Within r²SCAN+rVV10, MoAg2O4(110) surface (No. 227) is found to have an ionisation energy of 6.2 eV. Within r²SCAN, rock-salt PbPo(100) surface is found to have an ionisation energy of 4.6 eV. Within r²SCAN, SnMnTl2Te4(110) surface (No. 121) is found to have an ionisation energy of 4.7 eV. Within r²SCAN, the (110) surface of inverse spinel NiFe2O4 (Imma) is found to have an ionisation energy of 5.0 eV. Within r²SCAN+rVV10, TlSe-type TlS(110) surface is found to have an ionisation energy of 4.7 eV. Within r²SCAN, GaZnAgTe3(310) surface (No. 20) is found to have an ionisation energy of 5.3 eV. Within r²SCAN+rVV10, KLaSiC4N8(001) surface (No. 18) is found to have an ionisation energy of 6.4 eV. InGeTe(0001) surface (No. 166) was studied in r²SCAN, where its ionisation energy equals 5.3 eV. CuBa2O2Cl(10-14) surface (No. 166) was studied in r²SCAN, where its ionisation energy equals 3.5 eV. MgB4(210) surface (No. 62) was studied in r²SCAN+rVV10, where its ionisation energy equals 4.4 eV. Within r²SCAN, T2-Al2MgC2(0001) surface (No. 164) is found to have an ionisation energy of 4.0 eV. aragonite-type PbCO3(101) surface was studied in r²SCAN+rVV10, where its ionisation energy equals 6.1 eV. Tb2BaTe4(100) surface (No. 62) was studied in r²SCAN (remark: 4f levels left out), where its ionisation energy equals 4.6 eV. langasite-type NbGa3Ba3Si2O14(10-10) surface was studied in r²SCAN, where its ionisation energy equals 5.7 eV. CaF2(111) surface (No. 225) was studied in r²SCAN, where its ionisation energy equals 8.5 eV. In the lab, CaF2 (Fm-3m) shows an ionisation energy of 11.96 eV (printed as work function, counted from valence band top). Within r²SCAN+rVV10, InZn2AgS4(102) surface (No. 121) is found to have an ionisation energy of 6.0 eV. InCdAgSe3(010) surface (No. 8) was studied in r²SCAN+rVV10, where its ionisation energy equals 5.7 eV. CaRaF4(010) surface (No. 36) was studied in r²SCAN+rVV10, where its ionisation energy equals 7.8 eV. Within r²SCAN, SiS(010) surface (No. 63) is found to have an ionisation energy of 5.1 eV. Cs2SrC2O6(0001) surface (No. 166) was studied in r²SCAN, where its ionisation energy equals 3.7 eV. Within r²SCAN, the (100) surface of Sc2Mo3O12 (Pbcn) is found to have an ionisation energy of 8.5 eV. B6P(10-11) surface (No. 166) was studied in r²SCAN, where its ionisation energy equals 6.1 eV. Within r²SCAN, AlCdAgTe3(010) surface (No. 9) is found to have an ionisation energy of 5.1 eV. zinc-blende GaAs(110) surface (No. 216) was studied in r²SCAN+rVV10, where its ionisation energy equals 5.2 eV. Measurements on it find an ionisation energy of 5.56 eV ((110) face). Y2BaF8(100) surface (No. 12) was studied in r²SCAN, where its ionisation energy equals 8.8 eV. Within r²SCAN+D4, the (0001) surface of GeCl (R-3m) is found to have an ionisation energy of 6.3 eV. The (100) surface of ZnAs2 (P21/c) was studied in r²SCAN, where its ionisation energy equals 4.6 eV. Within r²SCAN, rock-salt ScN(100) surface is found to have an ionisation energy of 3.7 eV. MgCu2SiS4(001) surface (No. 121) was studied in r²SCAN, where its ionisation energy equals 5.1 eV. Within r²SCAN, SnScCuS3(001) surface (No. 62) is found to have an ionisation energy of 4.6 eV. The (10-1) surface of TlTeS (P21) was studied in r²SCAN+rVV10, where its ionisation energy equals 4.5 eV. In2Ba3O6(001) surface (No. 139) was studied in r²SCAN+rVV10, where its ionisation energy equals 4.4 eV.